GFN1-xTB (tight binding) run on Ga5AlP5As [Cm] finished: volume = 24 Å³ per atom
optB88-vdW run on cesium-I finished: volume = 104 Å³ per atom; vs measured: volume 111.66 Å³/atom (78 K, diffraction)
MACE-MPA-0 (machine-learned potential) run on cadmium metastannate [C2/m], (010) plane strained biaxially by -3% finished: volume = 14 Å³ per atom
PBE+U run on Ba2Nd2Fe4O11 [Cmmm] finished: volume = 13 Å³ per atom; vs measured: Ba2Nd2Fe4O11 (Pmna): volume 12.74 Å³/atom (diffraction)
r²SCAN run on Mg3Sr [P63/mmc], (0001) plane strained biaxially by +2.25% finished: volume = 31 Å³ per atom
rigid-ion Morse (force field) run on Mg3ZnO4 [Pmm2] finished: volume = 11 Å³ per atom
MACE-MPA-0 (machine-learned potential) run on Al4Co2RhRu [Pmm2], +1.5% uniaxial deformation along [001] finished: volume = 13 Å³ per atom
SevenNet-0+D3(BJ) (machine-learned potential) run on β-cristobalite silicon dioxide [I-42d], (001) plane strained biaxially by +1.5% finished: volume = 15 Å³ per atom; vs measured: unstrained SiO2 (P3221): volume 12.54 Å³/atom (diffraction)
PET-MAD-S 1.6 (machine-learned potential) run on In4AlP5 [Cm] finished: volume = 25 Å³ per atom
SevenNet-l3i5 (machine-learned potential) run on HfO4Zr [P21/m] finished: volume = 12 Å³ per atom
revTPSS run on barium metal [P63/mmc] finished: volume = 63 Å³ per atom; vs measured: Ba (Im-3m): volume 62.50 Å³/atom (5 K, diffraction)
PET-MAD-S 1.6 (machine-learned potential) run on mercuric telluride [P3221], (0001) plane strained biaxially by +2.25% finished: volume = 34 Å³ per atom; vs measured: unstrained HgTe (F-43m): volume 34.01 Å³/atom (diffraction)
GGA-PBE run on Ni2In3 [P-3m1], -2% biaxial strain in the (0001) plane finished: volume = 18 Å³ per atom; vs measured: unstrained Ni2In3 (P-3m1): volume 17.65 Å³/atom (diffraction)
WC run on HfO6Sr2Ti [Amm2] finished: volume = 13 Å³ per atom
GGA-PBE run on Ta3AlC2 [P63/mmc], -2% biaxial strain in the (0001) plane finished: volume = 13 Å³ per atom; vs measured: unstrained Ta3AlC2 (P63/mmc): volume 13.18 Å³/atom (293 K, diffraction)
GGA-PBEsol run on Au3Ni3Sn2 [R-3m], (11-20) plane strained biaxially by -0.75% finished: volume = 16 Å³ per atom
vdW-DF-C09 run on 1T-titanium diselenide, at a pressure of 2 GPa finished: volume = 20 Å³ per atom; vs measured: TiSe2 (P-3m1) at ambient pressure: volume 21.80 Å³/atom (diffraction)
r²SCAN run on CaHfO6SnSr [F-43m] finished: volume = 13 Å³ per atom
EAM (force field) run on Al2CoNi2Ti [P3m1], (0001) plane strained biaxially by +2% finished: volume = 14 Å³ per atom
CHGNet 0.3.0+D3(BJ) (machine-learned potential) run on tungsten sulfoselenide [P-6m2], (0001) plane strained biaxially by +2.4% finished: volume = 19 Å³ per atom
BLYP run on Ni3SeO6 [R3] (remark: not the ground state) finished: volume = 10 Å³ per atom
MACE-MPA-0+D3(BJ) (machine-learned potential) run on Na2NbO6P [R32] finished: volume = 14 Å³ per atom
GGA-PBEsol run on Al2InGaS6 [P-6m2] finished: volume = 20 Å³ per atom
GGA-PBEsol run on NiW [P4/mmm] finished: volume = 13 Å³ per atom
GGA-PBEsol run on O6PbRu2Sr [I-42m], (110) plane strained biaxially by +1% finished: volume = 12 Å³ per atom
PET-MAD-S 1.6 (machine-learned potential) run on AsHg2I [P3m1] finished: volume = 34 Å³ per atom
PBE+U run on CuMnO4Ti [Imma] finished: volume = 11 Å³ per atom
SevenNet-0 (machine-learned potential) run on Li2NbO6Os [R3], (0001) plane strained biaxially by +2.4% finished: volume = 11 Å³ per atom
non-SCC DFTB (tight binding) run on carbon [R-3] finished: volume = 6 Å³ per atom; vs measured: C (Fd-3m): volume 5.67 Å³/atom (303 K, diffraction)
SevenNet-l3i5 (machine-learned potential) run on C2La6SiZn [P4/mmm] finished: volume = 28 Å³ per atom
PET-OMAD-S (machine-learned potential) run on AlAuI6K2 [P4/mmm], at a pressure of 2 GPa finished: volume = 34 Å³ per atom
SevenNet-l3i5+D3(BJ) (machine-learned potential) run on Ag2AlGaS4 [Aem2] finished: volume = 21 Å³ per atom